First-principles data

[PET-OMat-S (machine-learned potential)] Li2CaI4 in C2/m (remark: without LO-TO splitting): highest phonon wavenumber at q = 0 (without LO–TO splitting) = 296 cm⁻¹
[SevenNet-0 (machine-learned potential)] SrAu2In in R-3m (remark: without LO-TO splitting): highest phonon wavenumber at q = 0 (without LO–TO splitting) = 115 cm⁻¹
[SevenNet-0+D3(BJ) (machine-learned potential)] ordered Hf0.25Zr0.75Br2 in R3m (remark: without LO-TO splitting): highest phonon wavenumber at q = 0 (without LO–TO splitting) = 222 cm⁻¹
[vdW-DF2] CeNI in P4/nmm (remark: without LO-TO splitting): highest phonon wavenumber at q = 0 (without LO–TO splitting) = 491 cm⁻¹
[PET-OMat-S (machine-learned potential)] MgAgZn2 in I-4m2 (remark: without LO-TO splitting): highest phonon wavenumber at q = 0 (without LO–TO splitting) = 245 cm⁻¹
[GGA-PBEsol] ordered In0.5Al0.5P0.25Sb0.75 in P-4m2 (remark: without LO-TO splitting): highest phonon wavenumber at q = 0 (without LO–TO splitting) = 331 cm⁻¹
[r²SCAN] TiIrCoAl in F-43m, 8 GPa (remark: without LO-TO splitting): highest phonon wavenumber at q = 0 (without LO–TO splitting) = 350 cm⁻¹
[GGA-PBEsol] TaAg2In in F-43m (remark: without LO-TO splitting): highest phonon wavenumber at q = 0 (without LO–TO splitting) = 158 cm⁻¹
[PET-OMAD-S (machine-learned potential)] LaScPt2Zn in I-4m2 (remark: without LO-TO splitting): highest phonon wavenumber at q = 0 (without LO–TO splitting) = 235 cm⁻¹
[r²SCAN] calcium metatantalate in Imm2 (remark: without LO-TO splitting): highest phonon wavenumber at q = 0 (without LO–TO splitting) = 956 cm⁻¹
[LDA] 1T-platinum diselenide in P-3m1, +0.5% strain applied along the [11-20] axis (remark: doubtful: it relaxed to a cell whose proportions differ from the given one's by over 8%; without LO-TO splitting): highest phonon wavenumber at q = 0 (without LO–TO splitting) = 220 cm⁻¹
[HSE] Hf3Ru2Ni in P4/mmm (remark: without LO-TO splitting): highest phonon wavenumber at q = 0 (without LO–TO splitting) = 210 cm⁻¹
[r²SCAN] Mg2Si2GeO8 in C2 (remark: without LO-TO splitting): highest phonon wavenumber at q = 0 (without LO–TO splitting) = 795 cm⁻¹
[GGA-PBEsol] CsSrCO3F in P-6m2, under biaxial strain of +1.5% in the (11-20) plane, other dimensions fixed (remark: without LO-TO splitting): highest phonon wavenumber at q = 0 (without LO–TO splitting) = 1429 cm⁻¹
[Stillinger-Weber (force field)] ordered ZnS0.4Se0.4Te0.2 in R3m (remark: without LO-TO splitting): highest phonon wavenumber at q = 0 (without LO–TO splitting) = 430 cm⁻¹
[PET-OMat-S (machine-learned potential)] TaW5Mo2 in I4/mmm (remark: without LO-TO splitting): highest phonon wavenumber at q = 0 (without LO–TO splitting) = 250 cm⁻¹
[r²SCAN] ZrNbV4 in F-43m, -0.5% uniaxial strain along [111] (remark: without LO-TO splitting): highest phonon wavenumber at q = 0 (without LO–TO splitting) = 286 cm⁻¹
[GGA-PBEsol] NbAuAl in P63/mmc (remark: without LO-TO splitting): highest phonon wavenumber at q = 0 (without LO–TO splitting) = 332 cm⁻¹
[HSE] TaCr2N in Cmmm (remark: without LO-TO splitting): highest phonon wavenumber at q = 0 (without LO–TO splitting) = 634 cm⁻¹
[r²SCAN] Ga7NSb6 in I-4m2 (remark: without LO-TO splitting): highest phonon wavenumber at q = 0 (without LO–TO splitting) = 308 cm⁻¹
[GGA-PBEsol] PdAg in P-6m2 (remark: without LO-TO splitting): highest phonon wavenumber at q = 0 (without LO–TO splitting) = 206 cm⁻¹
[r²SCAN] Sr2YInAg2Se6 in Cm (remark: without LO-TO splitting): highest phonon wavenumber at q = 0 (without LO–TO splitting) = 198 cm⁻¹
[r²SCAN] ScCuMnGe2 in I-4m2, on the lattice of YCuMnGe2 (remark: without LO-TO splitting): highest phonon wavenumber at q = 0 (without LO–TO splitting) = 257 cm⁻¹
[GGA-PBEsol] orthorhombic lanthanum yttrium oxide, (001)-plane biaxial strain: -1.2% (remark: without LO-TO splitting): highest phonon wavenumber at q = 0 (without LO–TO splitting) = 613 cm⁻¹
[GGA-PBEsol] B1 cadmium sulphide, +4.5% strain applied along the [001] axis (remark: without LO-TO splitting): highest phonon wavenumber at q = 0 (without LO–TO splitting) = 168 cm⁻¹ [measured: CdS (F-43m): highest zone-centre phonon = 246 cm⁻¹ (film, 4.1 nm, 100 K, in situ resonant Raman)]
[HISS] TaRhRuCu in F-43m (remark: without LO-TO splitting): highest phonon wavenumber at q = 0 (without LO–TO splitting) = 215 cm⁻¹
[HSE] NaMgCuF6 in P312 (remark: without LO-TO splitting): highest phonon wavenumber at q = 0 (without LO–TO splitting) = 504 cm⁻¹
[HSE] TaIr in Cmmm (remark: without LO-TO splitting): highest phonon wavenumber at q = 0 (without LO–TO splitting) = 188 cm⁻¹
[MACE-MPA-0 (machine-learned potential)] LaGaSe2 in P21 (remark: without LO-TO splitting): highest phonon wavenumber at q = 0 (without LO–TO splitting) = 187 cm⁻¹
[PET-OMat-S (machine-learned potential)] IrPtSn4 in P4/mmm, (001)-plane biaxial strain: -1.6% (remark: without LO-TO splitting): highest phonon wavenumber at q = 0 (without LO–TO splitting) = 170 cm⁻¹
[GGA-PBEsol] TaCu2Al in P4/mmm (remark: without LO-TO splitting): highest phonon wavenumber at q = 0 (without LO–TO splitting) = 295 cm⁻¹
[GGA-PBEsol] RbTlS in R3m (remark: without LO-TO splitting): highest phonon wavenumber at q = 0 (without LO–TO splitting) = 206 cm⁻¹